Simulation summary

Calculations on Li3SeH (Pm-3m) ((111) biaxial strain, ε = -0.5%) with SG4 yield an elastic strain energy of 0.327 meV atom⁻¹ and an average in-plane stress (tensile positive) of -0.555 GPa. Calculations on Ba2FeIr4Ge3 (P-4m2) with v2-sregTM yield a density of states within about 0.2 eV of the Fermi energy of 0.561 states/eV per atom, an electron spin polarization in an energy window around E_F of -30.96 % and a largest on-site spin moment of 3.080 μ_B. With optB88-vdW, we obtain for BaAg2As2 (I4/mmm) a calculated E_g of 0.00 eV. Calculations on Cu3Au-type Pd3Sn with vdW-DF-C09 yield an average volume per atom of 15.9 Å3/atom. In experiments on it, the volume is 15.71 Å³/atom (diffraction). With AM05+U, we obtain for LiCdBN2 (I-4m2) (on the lattice of LiMgBN2) an elastic stiffness coefficient c44 of -18.69 GPa. Calculations on Ti2NiCd5 (I4/mmm) with hybrid DFT (HSE06) yield a calculated E_g of 0.00 eV. Calculations on La3Pd2Ge2 (Immm) with DFT (r2SCAN) yield a ΔH_f of -0.92 eV per atom. With DFT (r2SCAN), we obtain for L10 VRh (under 9 GPa) an average volume per atom of 13.0 Å3/atom. Experiment gives VRh (P4/mmm) at ambient pressure a volume of 13.58 Å³/atom (diffraction). With PBEsol+DMFT, we obtain for LiNbO2 (P63/mmc) (-1.5% uniaxial strain along [1-100]) a calculated E_g of 1.77 eV. Calculations on TiMnFe4 (F-43m) with AM05 yield a density of states within about 0.2 eV of the Fermi energy of 0.859 states/eV per atom, an electron spin polarization in an energy window around E_F of 17.75 % and a largest on-site spin moment of 3.176 μ_B. Calculations on B1 tantalum carbide ((111) biaxial strain, ε = -3.6%) with LAK yield an average volume per atom of 10.8 Å3/atom. When unstrained TaC (Fm-3m) is measured, the volume is 11.04 Å³/atom (diffraction). Calculations on BaIn2 (P6/mmm) with GAM (remark: doubtful: it relaxed to a cell whose proportions differ from the given one's by over 8%) yield a density of states within about 0.4 eV of the Fermi energy of 0.757 states/eV per atom. With DFT-PBEsol, we obtain for lithium iron(III) oxide (I41/amd) (magnetic configuration: parallel) a lattice parameter a of 3.987 angstrom, a c lattice constant of 8.115 angstrom, a volumetric mass density of 4.879 g/cm^3 and a mean NN distance of 1.947 angstrom. Experimentally, LiFeO2 (I41/amd) has a = 4.047, c = 8.746 Å (powder, 295 K, time-of-flight neutron diffraction). Experimentally, LiFeO2 (cubic, Fm-3m) has a density of 4.368 g/cm³ (single crystal). With SOGGA, we obtain for Li4MnVP3O12 (P1) a ΔH_f of -2.25 eV per atom. Calculations on YRh2GaGe (P4/nmm) with MVS yield a density of states within about 0.2 eV of the Fermi energy of 0.588 states/eV per atom. Calculations on Sr4PdAg3 (R-3m) with DFT-PBEsol yield a lowest optical phonon frequency at Γ (imaginary shown as negative) of 47.60 1/cm. With PET-OMat-S (machine-learned potential), we obtain for CoTi2Si2 (C2/m) a Voigt–Reuss–Hill shear modulus of 88.70 GPa, an isotropic Young's modulus in the Voigt–Reuss–Hill (VRH) scheme of 224.6 GPa, a Poisson's ratio (Voigt–Reuss–Hill average) of 0.266, a polycrystalline longitudinal sound velocity of 7.442 km s⁻¹, a transverse elastic wave velocity in the polycrystal of 4.202 km s⁻¹ and a Debye temperature Θ_D from the average sound velocity of 578.2 K. Calculations on Hf3GeC2 (P63/mmc) with BEEF-vdW yield a ΔH_f of -0.92 eV per atom. Calculations on Cr2TaMoC4 (Pmm2) with hybrid DFT (HSE06) yield a density of states within about 0.2 eV of the Fermi energy of 0.296 states/eV per atom. With MS-PBEl, we obtain for Cs2TaI6 (P-3m1) (remark: doubtful: it relaxed to a cell whose proportions differ from the given one's by over 8%) a ΔH_f of -0.96 eV per atom. With GW (G0W0@PBEsol), we obtain for MgZn5S6 (C222) (-1% uniaxial strain along [001]) a calculated E_g of 3.44 eV. Calculations on NaHgF3 (R3c) with DFT-PBEsol (remark: without LO-TO splitting) yield a highest optical phonon frequency at Γ of 406 1/cm. Calculations on Fe2Ir2Pd3 (R3m) with hybrid DFT (HSE06) (remark: doubtful: it includes the strain energy of another functional's geometry) yield a ΔH_f of -0.13 eV per atom. Calculations on ScFe2AlO6 (P4/mmm) with optPBE-vdW yield an average volume per atom of 10.4 Å3/atom. With DFT-PBEsol, we obtain for ZnGaNO (Pca21) (+1.5% uniaxial strain along [100]) an effective mass of electrons of 0.16 m_e. Calculations on C18H15ClF3NO (P1) with r2SCAN+rVV10 (remark: doubtful: it includes the strain energy of another functional's geometry) yield a ΔH_f of -0.30 eV per atom. With LAK, we obtain for In2AlPAs2 (P3m1) (at 3 GPa) an effective mass of electrons of 0.13 m_e. With DFT (r2SCAN), we obtain for W3Se2Te4 (P-6m2) a calculated E_g of 0.46 eV. Calculations on Pb2ScBiO6 (Fm-3m) with MACE-MPA-0 (machine-learned potential) yield a lowest optical phonon frequency at Γ (imaginary shown as negative) of -181.7 1/cm. With DFT (r2SCAN), we obtain for NaLuCo4O8 (F-43m) an effective mass of electrons of 0.96 m_e. With PET-OMAD-S (machine-learned potential), we obtain for Cs2GeCl5Br (I4mm) (uniaxial [001] strain of -1.5%) an elastic strain energy of 0.289 meV atom⁻¹ and a uniaxial stress (+ tensile, − compressive) of -0.198 GPa. Calculations on TaNb (Pmm2) with MS1 yield a ΔH_f of 0.00 eV per atom.